Simulation summary

When orthorhombic ordered In0.5Ga0.5Te [I222, orthorhombic] is calculated with PET-MAD-S 1.6 (machine-learned potential), the average volume per atom is 31.0 Å3/atom.
When orthorhombic As2Se3 [Pnma, orthorhombic] is calculated with CHGNet 0.3.0+D3(BJ) (machine-learned potential), the average volume per atom is 23.2 Å3/atom. When As2Se3 (P21/c) is measured, the volume is 25.93 Å³/atom (diffraction).
We ran r²SCAN+rVV10 on B2PN [Amm2] and found that its average volume per atom is 12.4 Å3/atom.
We ran PET-MAD-S 1.6 (machine-learned potential) on trigonal ordered In0.25Ga0.75Sb0.5As0.5 [P3m1, trigonal] and found that its average volume per atom is 27.3 Å3/atom.
When TiSnTaS6 [P3m1] (+0.5% uniaxial strain along [11-20]) is calculated with r²SCAN+D3(BJ), the average volume per atom is 20.5 Å3/atom.
When tetragonal ScZrP2 [P4/mmm, tetragonal] is calculated with PET-OMAD-S (machine-learned potential), the average volume per atom is 17.9 Å3/atom.
We ran revTPSS on rock-salt SnS and found that its average volume per atom is 24.3 Å3/atom. When it is measured, the volume is 24.39 Å³/atom (diffraction).
When trigonal ordered Hf1.5Ti0.5CS [P-3m1, trigonal] (-1.2% (0001) biaxial strain) is calculated with PBEsol, the average volume per atom is 13.7 Å3/atom.
We ran optB88-vdW on monoclinic PdHF6 [C2/m, monoclinic] and found that its average volume per atom is 11.6 Å3/atom.
We ran SevenNet-l3i5 (machine-learned potential) on orthorhombic YP [Cmcm, orthorhombic] and found that its average volume per atom is 22.1 Å3/atom. As measured, YP (Fm-3m) has a volume of 22.69 Å³/atom (diffraction).
When HfZr3Ti3Al [P3m1] is calculated with PET-OMAD-S (machine-learned potential), the average volume per atom is 19.3 Å3/atom.
When Pb4TaNbO9 [P3c1] is calculated with PBEsol, the average volume per atom is 16.0 Å3/atom.
We ran r²SCAN+rVV10 on monoclinic C10O10Mn2 [C2/c, monoclinic] and found that its average volume per atom is 14.3 Å3/atom. When it is measured, the volume is 15.31 Å³/atom (120 K, diffraction).
When Pd2Cu2Sn [C2/m] is calculated with MS-B86bl, the average volume per atom is 14.6 Å3/atom.
We ran PET-OMat-S (machine-learned potential) on orthorhombic MnNi [Cmmm, orthorhombic] and found that its average volume per atom is 11.4 Å3/atom. Experimentally, MnNi (P4/mmm) has a volume of 11.89 Å³/atom (diffraction).
We ran PBEsol on tetragonal CeCoSb2 [P4/nmm, tetragonal] (+1.6% (110) biaxial strain) and found that its average volume per atom is 22.3 Å3/atom.
We ran PET-OMat-S (machine-learned potential) on orthorhombic Ca2LaPt2PdPb3 [Amm2, orthorhombic] and found that its average volume per atom is 24.5 Å3/atom.
When orthorhombic CoNiAgCu [Pmm2, orthorhombic] (ε_[001] = -0.5%, uniaxial) is calculated with LDA, the average volume per atom is 11.8 Å3/atom.
When TaAg3 [P-6m2] is calculated with HSE06, the average volume per atom is 17.7 Å3/atom.
We ran BLYP on cubic Hf4BC3 [Pm-3m, cubic] (ε_[111] = +0.8%, uniaxial) and found that its average volume per atom is 13.4 Å3/atom.
When VRuCoCd [P4mm] is calculated with PET-OMat-S (machine-learned potential), the average volume per atom is 14.4 Å3/atom.
When cubic Ba4P2S [Fd-3m, cubic] is calculated with PBE0, the average volume per atom is 42.0 Å3/atom.
We ran LDA on hexagonal Co5Al [P-62m, hexagonal] (+1% (0001) biaxial strain) and found that its average volume per atom is 10.6 Å3/atom.
When 4H-Ag is calculated with GFN1-xTB (tight binding), the average volume per atom is 18.9 Å3/atom. Experiment gives it a volume of 18.04 Å³/atom (diffraction).
We ran PBEsol on tetragonal Ba2NiP2 [I4/mmm, tetragonal] (pressure: 1 GPa) and found that its average volume per atom is 29.2 Å3/atom.
We ran r²SCAN+D3(BJ) on C6H4FNO2 [P-1] (at 1.5 GPa) and found that its average volume per atom is 9.2 Å3/atom.
We ran r²SCAN+D3(BJ) on monoclinic AgNCO [Pm, monoclinic] (Pm chemical order, 0% hetero-pairs) and found that its average volume per atom is 13.7 Å3/atom.
We ran LDA on AuIn2SnBi [P3m1] and found that its average volume per atom is 25.9 Å3/atom.
We ran SevenNet-0 (machine-learned potential) on red lead (Pb3O4) (+1% (100) biaxial strain) and found that its average volume per atom is 19.8 Å3/atom. In the lab, unstrained Pb3O4 (P42/mbc) shows a volume of 18.20 Å³/atom (293 K, diffraction).
When CuGe2SeTe2 [Imm2] is calculated with PET-OMat-S (machine-learned potential), the average volume per atom is 25.9 Å3/atom.
When tetragonal Pb4MnSe2Te3 [I4mm, tetragonal] (+2.4% (001) biaxial strain) is calculated with MACE-MPA-0 (machine-learned potential) (remark: not the ground state), the average volume per atom is 32.7 Å3/atom.
We ran r2SCAN on rhombohedral Ga7As6Sb [R3m, rhombohedral] (+3% (0001) biaxial strain) and found that its average volume per atom is 24.7 Å3/atom.